Computed values

As measured, YSe (Fm-3m) has a bulk modulus of 82 GPa (powder, high-pressure energy-dispersive XRD). Within LDA, rocksalt yttrium monoselenide [Fm-3m] is found to have a compression modulus of 94 GPa.

MgZn3Se3Te [Imm2] was studied in GW (G₀W₀@r2SCAN), where its calculated minimum direct band gap equals 2.244 eV.

Within PBEsol, CsHg [Pm-3m] is found to have a density of states N(E) averaged over approximately E_F ± 0.2 eV of 1.138 states/eV per atom, an avg. Fermi velocity v_F of 4.833 10⁵ m/s, a G_VRH of 4.39 GPa, a modulus of elasticity (Hill average) of 11.26 GPa, a ν (Hill average) of 0.283 and a polycrystalline longitudinal sound velocity of 1.499 km s⁻¹.

Within PBEsol, Sc2AlSb [Cmcm] (on the lattice of Sc2SnSb) is found to have a calculated VBM–CBM gap of 0.00 eV.

Co3RhAl4 [Im-3m] was studied in r2SCAN, where its density of states N(E) averaged over approximately E_F ± 0.2 eV equals 0.361 states/eV per atom, its G_VRH equals 130.8 GPa, its modulus of elasticity (Hill average) equals 322.7 GPa, its elastic stiffness c11 equals 341.4 GPa, its elastic stiffness c12 equals 131.9 GPa and its elastic stiffness c44 equals 151.8 GPa.

Ti2Al [Cmcm] was studied in PBEsol, where its compression modulus equals 120 GPa.

In2Ga2STe5 [Cm] (+4.5% biaxial strain in the (100) plane) was studied in LDA, where its density of states N(E) averaged over approximately E_F ± 0.2 eV equals 0.119 states/eV per atom.

copper indium sulfide [P1] was studied in PBEsol (remark: doubtful: it relaxed to a cell whose proportions differ from the given one's by over 8%), where its energy difference ΔE with respect to the I-42d ordered configuration equals 32.58 meV/atom.

Within PBEsol, Ir8Si [I4/mmm] is found to have an elastic stiffness c33 of 521.2 GPa, an elastic stiffness c44 of 183.4 GPa, a ν (Hill average) of 0.334, a polycrystalline longitudinal sound velocity of 5.057 km s⁻¹, a shear sound speed (polycrystalline) of 2.528 km s⁻¹ and an elastic Debye temperature θ_D of 351.1 K.

TiAu2Zn [P4/mmm] was studied in r2SCAN, where its heat of formation equals -0.38 eV atom⁻¹.

SnGeSe2 [Fd-3m] was studied in PET-OMAD-S (machine-learned potential), where its cell volume per atom equals 23.8 Å³ per atom.

CeCu2Pb2 [I4/mmm] was studied in HSE06, where its total magnetic moment per atom equals 0.20 μ_B/atom.

C12H12N2Te2 [P-1] (-1.5% uniaxial strain along [001]) was studied in r2SCAN+D3(BJ), where its calculated minimum direct band gap equals 1.584 eV.

Within r2SCAN, CdAlSbSe [R3m] is found to have an elastic Debye temperature θ_D of 240.0 K.

wurtzite silicon carbide (started as wurtzite) was studied in WC, where its E − E(P63mc) equals 4.53 meV/atom.

Within MACE-MPA-0 (machine-learned potential), Ba8LaYC10 [P4] (remark: doubtful: it relaxed to a cell whose proportions differ from the given one's by over 8%) is found to have a heat of formation of 1.09 eV atom⁻¹.

In the lab, unstrained ZnO (P63mc) shows a band gap of 3.4 eV. Within PBEsol, wurtzite ZnO [P63mc] (+1.2% biaxial strain in the (10-10) plane) is found to have a calculated minimum direct band gap of 0.661 eV.

Zr4CrN5 [R-3m] was studied in MS2, where its density of states N(E) averaged over approximately E_F ± 0.2 eV equals 0.300 states/eV per atom, its spin polarisation near the Fermi level equals -13.86 % and its largest local spin magnetic moment μ_spin equals 2.425 μB.

Within PBEsol, Sc2C3N6 [R-3c] (at 2.5 GPa) is found to have a cell volume per atom of 13.0 Å³ per atom.

Within EV93, MoMnAs [P4/nmm] (+1.5% uniaxial strain along [100]) is found to have a density of states N(E) averaged over approximately E_F ± 0.4 eV of 0.655 states/eV per atom and a largest local spin magnetic moment μ_spin of 3.220 μB.

Ti5Se4 [I4/m] (at 5 GPa) was studied in r2SCAN, where its cell volume per atom equals 17.3 Å³ per atom.

zirconium pentatelluride [Cmcm] (-2% biaxial strain in the (001) plane) was studied in rev-vdW-DF2, where its cell volume per atom equals 32.5 Å³ per atom.

Cs2KInF4 [Cm] was studied in M08-SO, where its calculated VBM–CBM gap equals 5.96 eV.

Zr6SiSb2 [P-62m] was studied in r2SCAN, where its density of states N(E) averaged over approximately E_F ± 0.2 eV equals 0.371 states/eV per atom, its G_VRH equals 66.02 GPa, its modulus of elasticity (Hill average) equals 167.8 GPa, its elastic stiffness c11 equals 213.0 GPa, its elastic stiffness c12 equals 92.38 GPa and its elastic stiffness c13 equals 74.86 GPa.